Computed values

## Cu₂HgSiTe₃Se in Cm
HSE06 hybrid DFT results
calculated VBM–CBM gap: 0.78 eV

## Ga₂GeSe in I4̄2d
DD-RSH-CAM with spin-orbit coupling results
calculated VBM–CBM gap: 1.23 eV

## Dy2Y2Ir3 in I213
r2SCAN meta-GGA results
remark: 4f levels left out
calculated VBM–CBM gap: 0.00 eV

## Li₃CuFe₂O₆ in C2/m
r²SCAN+U results
calculated VBM–CBM gap: 0.77 eV

## Pb₃Zn₃(TeO₆)(PO₄)₂ in P321
r²SCANh results
calculated VBM–CBM gap: 4.58 eV
experimental value: band gap 4.9 eV (trigonal)

## AlSbSe₃ in Cmc2₁
HSE06+D3 results
calculated VBM–CBM gap: 1.92 eV

## SrGe2 in Pnma
HSE06 hybrid DFT results
calculated VBM–CBM gap: 0.73 eV

## SiNCl in Pca2₁
HSE06 hybrid DFT results
calculated VBM–CBM gap: 6.88 eV

## trirutile-type Li2MoF6 in P42/mnm
HSE06 hybrid DFT results
calculated VBM–CBM gap: 2.12 eV

## Ti₉SnO₂₀ in C2/m
an optimally tuned hybrid with spin-orbit coupling results
calculated VBM–CBM gap: 3.61 eV

## Ca5Ge3 in I4/mcm
r2SCAN meta-GGA results
calculated VBM–CBM gap: 0.00 eV

## NaYW₂O₈ in I4̄
r2SCAN meta-GGA results
calculated VBM–CBM gap: 4.33 eV

## Mg₄Ir₇As₆ in Im3̄m
r2SCAN meta-GGA results
calculated VBM–CBM gap: 0.00 eV

## Ga4V2O9 in C2/m
HSE06 hybrid DFT results
calculated VBM–CBM gap: 3.28 eV

## Ca(BrO3)2·H2O in P21/c
r²SCAN0 results
calculated VBM–CBM gap: 7.30 eV

## Cu₂Ga₂SeS₃ in C2
DD-r²SCANH with spin-orbit coupling results
calculated VBM–CBM gap: 1.96 eV
experimental value: CuGaS1.5Se0.5 (alloy, I-42d): band gap 2.29 eV (experimental value quoted from Samanta)

## Mg₂NiNb₂O₈ in C2/c
HSE06 hybrid DFT results
calculated VBM–CBM gap: 4.46 eV

## Mg2Si2As3P in C2
r²SCANh results
calculated VBM–CBM gap: 1.96 eV

## Tm₂O₂(CN₂) in P3̄m1
HSE06 hybrid DFT results
remark: 4f levels left out
calculated VBM–CBM gap: 5.29 eV

## ilmenite-type MgGeO3 in R-3
DD-r²SCANH with spin-orbit coupling results
calculated VBM–CBM gap: 7.67 eV
experimental value: MgGeO3 (Pbca): optical gap 5.68 eV (polycrystal, 295 K, diffuse reflectance)

## AlSe in R3m, start: r²SCAN
GW (G₀W₀@r²SCAN) results
calculated VBM–CBM gap: 2.50 eV

## MnPt3 in I4/mmm
r2SCAN meta-GGA results
calculated VBM–CBM gap: 0.00 eV

## Hf₄SiC₂ in Cmcm
r2SCAN meta-GGA results
calculated VBM–CBM gap: 0.00 eV

## double perovskite Ba₂ErNbO₆
r²SCAN0 results
remark: 4f levels left out
calculated VBM–CBM gap: 5.67 eV

## BiMg₂InN₄ in Pmn2₁
HSE06 hybrid DFT results
calculated VBM–CBM gap: 1.42 eV

## Ho₂CCl₂ in P3̄m1
HSE06 hybrid DFT results
remark: 4f levels left out
calculated VBM–CBM gap: 1.57 eV

## BiSc₄Te₃ in P6₃/mmc, no spin
r²SCAN+rVV10 results
calculated VBM–CBM gap: 0.00 eV

## Zr3WN6 in I213
HSE06 hybrid DFT results
calculated VBM–CBM gap: 1.96 eV

## geikielite (MgTiO₃) in R3̄
an optimally tuned hybrid results
calculated VBM–CBM gap: 6.06 eV
experimental value: band gap 3.7 eV (geikielite)

## PKU-5 (Al4B6O15)
HSE06 hybrid DFT results
calculated VBM–CBM gap: 7.75 eV

## Gd₃Y₅O₁₂ in P1
HSE06 hybrid DFT results
calculated VBM–CBM gap: 5.40 eV

## Hf2TiO6 in C2/c
r2SCAN meta-GGA results
calculated VBM–CBM gap: 3.62 eV